Simulation summary

1. CaH3N (P212121): r²SCAN net magnetic moment μ 0.00 μB per atom
2. RuCrO4 (P2/c): PBE+U formation energy from the elements -1.71 eV atom⁻¹
3. Os2ZrSi (Fm-3m), no spin: r²SCAN+rVV10 computed E_gap 0.64 eV
4. Li4SiS4 (P42/nmc): r²SCAN mass density 1.76 g/cm3, energy above the lowest-energy combination of other phases -36 meV per atom, energy of cohesion 3.88 eV atom⁻¹; vs measured: Li4SiS4 (orthorhombic, Pnma): density 1.864 g/cm³ (calculated from X-ray cell)
5. K3CoO4 (Pmmm): HSE formation energy from the elements -1.09 eV atom⁻¹
6. Ga2PdS4 (P42/mnm): HSE computed E_gap 2.64 eV
7. Bi3PbMg2Rb3 (Pmmn): HSE computed smallest direct band-gap energy Eg,dir 0.93 eV
8. CrFe3O6 (R-3), transition: Curie: r²SCAN+U fit to orders, mean field Curie temperature TC in the mean-field approximation (energy-mapping method) 886 K
9. Ca2FeO3Cl (P4/nmm): r²SCAN atomic volume 14.3 Å^3/atom; vs measured: volume 14.44 Å³/atom (diffraction)
10. CuEuP (P63/mmc): r²SCAN maximum local magnetic moment 6.79 μB, net magnetization 1.40 T, Fermi-level spin polarization magnitude 96 %, energetic preference for ferromagnetism over the lowest-lying alternative ordering 19 meV per magnetic atom
11. BiBaKCl6 (P31c): r²SCAN+rVV10 formation energy from the elements -2.07 eV atom⁻¹
12. NaBa3CoVO8 (P3m1): r²SCAN maximum local magnetic moment 2.91 μB, net magnetization 0.00 T, energetic preference for ferromagnetism over the lowest-lying alternative ordering -18 meV per magnetic atom
13. Fe2GdLaO6 (Pmn21): r²SCAN+U (remark: the magnetic order is undecided) maximum local magnetic moment 6.87 μB, net magnetization 0.00 T, energetic preference for ferromagnetism over the lowest-lying alternative ordering -151.5 meV per magnetic atom
14. NiCu2O3 (C2/m): r²SCAN net magnetic moment μ 0.00 μB per atom
15. GdOCl (P4/nmm): r²SCAN+rVV10 atomic volume 17.1 Å^3/atom
16. Ga2SrS4 (Fddd): HSE computed smallest direct band-gap energy Eg,dir 4.01 eV